First-principles data

- corundum-type In2O3 in R-3c, +1% biaxial strain in the (0001) plane: DFT (PBE) elastic strain energy 2.215 meV atom⁻¹, avg. in-plane stress (+ = tension) 2.846 GPa
- In2GaP3 in No. 44, shear strain of +2.25% between the [010] and [001] directions: DFT (PBEsol) lowest optical-branch frequency at the BZ center (negative for an imaginary mode) 66.10 cm^-1
- paraelectric LiNbO3 in R-3c, -4.5% biaxial strain in the (0001) plane: DFT (PBEsol) average volume per atom 10 Å^3/atom [measured: unstrained LiNbO3 (R-3c): volume = 10.29 Å³/atom (diffraction)]
- LiInS2 in No. 156: PBE0 theoretical minimum vertical band gap 2.298 eV [measured: LiInS2 (Pna21): band gap = 3.59 eV (298 K)]